First-principles data

| compound | space group | case | functional | result | measured |
|---|---|---|---|---|---|
| orthorhombic NbW$_2$MoSe$_8$ | Imm2 | +2.25% equibiaxial strain in (010) | PBE+D3(BJ) | cell parameter a 3.391 angstrom; unit-cell parameter b 25.02 angstrom; length of lattice vector c 5.877 angstrom; theoretical density 7.915 g/cc; ⟨d$_{NN}$⟩ 2.555 angstrom; shortest center-to-vertex distance in the Se coordination polyhedron 2.548 angstrom | - |
| hexagonal B$_2$NP | P$\bar{6}$m2 | - | PBE+D3(BJ) | cell parameter a 2.911 angstrom; length of lattice vector c 7.156 angstrom; theoretical density 2.106 g/cc; ⟨d$_{NN}$⟩ 1.681 angstrom | - |
| tetragonal Sr$_2$HfZrO$_6$ | I4/m | +1.6% equibiaxial strain in (001) | GGA-PBEsol | cell parameter a 5.817 angstrom; length of lattice vector c 8.228 angstrom; theoretical density 6.452 g/cc; ⟨d$_{NN}$⟩ 2.182 angstrom; shortest center-to-vertex distance in the Zr coordination polyhedron 2.065 angstrom; d$_{max}$ from Zr to its first coordination shell 2.113 angstrom | - |
| Rb2AgCrF6 | Fm-3m | - | GGA-PBE | cell parameter a 8.762 angstrom; theoretical density 4.391 g/cc; ⟨d$_{NN}$⟩ 2.225 angstrom | - |
| CoAsO3 | R3c | +3% biaxial strain in the (0001) plane | GGA-PBEsol | cell parameter a 5.401 angstrom; length of lattice vector c 12.74 angstrom; theoretical density 5.628 g/cc; ⟨d$_{NN}$⟩ 1.931 angstrom; d$_{max}$ from O to its first coordination shell 1.956 angstrom | - |
| orthorhombic Al$_3$P$_2$As | C222 | +2.4% equibiaxial strain in (001) | GGA-PBEsol | cell parameter a 5.673 angstrom; unit-cell parameter b 17.01 angstrom; length of lattice vector c 5.399 angstrom; theoretical density 2.777 g/cc; ⟨d$_{NN}$⟩ 2.405 angstrom; shortest center-to-vertex distance in the Al coordination polyhedron 2.392 angstrom | - |
| hexagonal BaSrZr$_2$S$_6$ | P$\bar{6}$m2 | - | GGA-PBEsol | cell parameter a 6.708 angstrom; length of lattice vector c 6.130 angstrom; theoretical density 4.169 g/cc; ⟨d$_{NN}$⟩ 2.699 angstrom; shortest center-to-vertex distance in the S coordination polyhedron 2.535 angstrom; d$_{max}$ from S to its first coordination shell 2.535 angstrom | - |
| trigonal CoIr$_2$Si$_6$ | P$\bar{3}$m1 | -1% strain applied along the [1$\bar{1}$00] axis | GGA-PBE | cell parameter a 3.934 angstrom; length of lattice vector c 9.817 angstrom; theoretical density 7.663 g/cc; ⟨d$_{NN}$⟩ 2.383 angstrom; shortest center-to-vertex distance in the Si coordination polyhedron 2.292 angstrom; d$_{max}$ from Si to its first coordination shell 2.943 angstrom | - |
| sulvanite Cu3NbSe4 | P-43m | - | GGA-PBE | cell parameter a 5.728 angstrom; theoretical density 5.296 g/cc; ⟨d$_{NN}$⟩ 2.465 angstrom | a = 5.638 Å (X-ray diffraction) |
| orthorhombic ordered Hf$_{0.25}$Zr$_{0.75}$O$_2$ | Amm2 | -3% equibiaxial strain in (001) | GGA-PBEsol | cell parameter a 3.471 angstrom; unit-cell parameter b 6.940 angstrom; length of lattice vector c 10.49 angstrom; theoretical density 7.625 g/cc; ⟨d$_{NN}$⟩ 2.041 angstrom; shortest center-to-vertex distance in the O coordination polyhedron 2.030 angstrom | - |
| trigonal ZrTiBr$_3$Cl$_3$ | P31m | -0.5% equibiaxial strain in (0001) | PBE+D3(BJ) | cell parameter a 6.479 angstrom; length of lattice vector c 5.969 angstrom; theoretical density 3.712 g/cc; ⟨d$_{NN}$⟩ 2.509 angstrom; shortest center-to-vertex distance in the Zr coordination polyhedron 2.512 angstrom; d$_{max}$ from Zr to its first coordination shell 3.031 angstrom | - |
| monoclinic FeNbTe$_3$ | P2$_1$/m | magnetic ordering: ferromagnetic | PBE+D3(BJ) | cell parameter a 7.328 angstrom; unit-cell parameter b 3.425 angstrom; length of lattice vector c 10.03 angstrom; theoretical density 7.436 g/cc; ⟨d$_{NN}$⟩ 2.647 angstrom; interaxial angle β in the conventional cell 109.4 deg | - |